| formula | space group | system | functional | remark | result | experimental value |
|---|---|---|---|---|---|---|
| Ba2ZnSbO6 | Fm-3m, No. 225 | - | r²SCAN+rVV10 | - | shear modulus 44 GPa; E-modulus 118 GPa | - |
| HfTaIr2SnBi | P-4m2, No. 115 | - | r²SCAN | - | shear modulus 72 GPa; E-modulus 190 GPa | - |
| beta-trilithium tantalate | - | - | r²SCAN | - | density ρ 5.93 g/cc; energy relative to competing phases -26 meV atom⁻¹; cohesive energy Ec 5.72 eV atom⁻¹ | - |
| TaMoN | P4/nmm, No. 129 | - | r²SCAN | - | net magnetization 0.00 μB/atom | - |
| Bi2O2ICl2 | P-1 | - | r²SCAN+rVV10 | - | density ρ 6.42 g/cc; energy relative to competing phases 51 meV atom⁻¹; cohesive energy Ec 3.36 eV atom⁻¹ | - |
| digallium pentatelluride | Cmc2_1, No. 36 | - | r²SCAN+rVV10 | - | highest principal lattice thermal conductivity (LTC) at 300 K from an r2SCAN phonon BTE calculation 5.87 W/m-K | - |
| defect chalcopyrite zinc indium selenide | - | - | r²SCAN+rVV10 | - | shear modulus 20 GPa; E-modulus 51 GPa | - |
| CaGe5P6Se17S | Pc, No. 7 | - | HSE | - | calculated Eg (with SOC) 2.29 eV | - |
| Y6Al2N | Fm-3m, No. 225 | - | r²SCAN | - | shear modulus 45 GPa; E-modulus 109 GPa | - |
| Cd2In6Sn2AsP9 | P2, No. 3 | (025) surface plane | r²SCAN+rVV10 | may be polar | surface energy σ 0.86 J m-2 | - |
| silicon(IV) sulfide | I-42d, No. 122 | - | HSE | - | calculated direct gap Eg^dir 4.01 eV | - |
| CrHfAsO6 | P-31c, No. 163 | (11-24) surface plane | r²SCAN+U | - | surface energy σ 1.43 J m-2 | - |
| BaNi4O8 | P-3m1 | - | r²SCAN+U | - | density ρ 4.85 g/cc; energy relative to competing phases 79 meV atom⁻¹ | - |
| LuCu6Ta7O22 | R-3, No. 148 | - | r²SCAN+U | - | enthalpy of formation -2.58 eV atom⁻¹ | - |
| Cs4VSe4 | I4_1/acd, No. 142 | - | r²SCAN | the magnetic order is undecided | net magnetization 0.11 μB/atom | - |
| Bi8Fe5Cr3O24 | P1, No. 1 | - | r²SCAN+U | - | bulk modulus K 122 GPa | - |
| TiSiO4 | Cmmm | (331) surface | r²SCAN | - | surface energy σ 1.09 J m-2 | - |
| yttrium oxytungstate | P2_12_12_1, No. 19 | - | r²SCAN, Reuss's bound at 300 K | - | bulk modulus in the Reuss approximation at T = 300 K from the r2SCAN meta-GGA 142.9 GPa | - |
| nickel(II) bromate | Pa-3, No. 205 | temperature: 300 | HSE | without scattering by spins | lattice thermal conductivity (LTC) along the highest-LTC direction, HSE06-BTE, 300 K 1.78 W/m-K; isotropic average of κl at 300 K in the absence of isotopic disorder (HSE06 Boltzmann transport calculation) 1.78 W/m-K; κL along a at 300 K (HSE06, BTE) 1.78 W/m-K; phononic thermal conductivity κph parallel to the crystallographic b axis at 300 K from the BTE at the HSE06 level 1.78 W/m-K; lattice part of the thermal conductivity parallel to c at 300 K (Boltzmann transport theory, HSE06 hybrid DFT) 1.78 W/m-K | - |
| KMg2BiSe | P2/m, No. 10 | - | r²SCAN+rVV10 | - | enthalpy of formation -0.92 eV atom⁻¹ | - |
| caesium hexafluorohafnate | P-3m1, No. 164 | - | r²SCAN0 | - | low-frequency dielectric constant 7.3 | - |
| Ni2Al3Si | P-4m2 | (201) surface, no spin | r²SCAN | - | surface energy σ 1.72 J m-2 | - |
| ordered ZnSe0.875S0.125 | F-43m, No. 216 | - | HSE | - | mean atomic volume 22.7 Å³ per atom | - |
| Cu3GaS4 | P-43m, No. 215 | (111) surface plane | r²SCAN | - | surface energy σ 0.64 J m-2 | - |
| antiperovskite Sr3BiN | - | - | HSE | - | calculated band gap Eg 0.94 eV | band gap = 0.89 eV (powder, diffuse reflectance) |
| NSOF7 | P1, No. 1 | - | rev-vdW-DF2 | - | net magnetization 0.00 μB/atom | - |
| HgZn2Te3 | Imm2, No. 44 | (312) surface plane | r²SCAN | - | surface energy σ 0.25 J m-2 | - |
| ordered Sr0.25Ca0.75Si2 | P-3m1, No. 164 | - | anisotropic Eliashberg theory in r²SCAN | - | anisotropic Eliashberg Tc (r2SCAN) 0.0 K | - |
| Ni3PdSi4 | Pm, No. 6 | (011) surface plane, no spin | r²SCAN | - | surface energy σ 1.55 J m-2 | - |
| Pt2TiO6 | C2/m, No. 12 | temperature: 300, mass of: Ti, mass: 16.0 | Boltzmann equation in r²SCAN, with Ti's mass set to 16 | - | coherence fraction κC/(κP + κC) at 300 K from r2SCAN BTE calculations with one element's mass modified 2.16 %; 4-phonon to total scattering rate ratio τ_4ph⁻¹/τ_tot⁻¹ for heat-carrying modes with one element's mass rescaled (phonon BTE, r2SCAN, 300 K) 10.1 %; phonon mean free path at 50% cumulative lattice thermal conductivity at 300 K (BTE, r2SCAN, one element's mass changed) 76.1 nm; lattice thermal conductivity along the a axis at 300 K from the Boltzmann transport equation in r2SCAN with the atomic mass of one element changed 15.45 W/m-K; κL along b at 300 K (r2SCAN, phonon BTE, modified mass for one element) 55.83 W/m-K; c-axis lattice thermal conductivity at 300 K from the Boltzmann transport equation in r2SCAN with the atomic mass of one element altered 9.55 W/m-K | - |
| HgGe2O5 | C2/c | - | r²SCAN | - | net magnetization 0.00 μB/atom | - |
| ZnNi4O6 | Cmcm, No. 63 | - | r²SCAN | - | spectral width of the hyperbolic region 0.00 eV; C*ab 7; lightness L* 61; a* value -4; b* -5; total solar absorptance of a smooth, flat surface 67 % | - |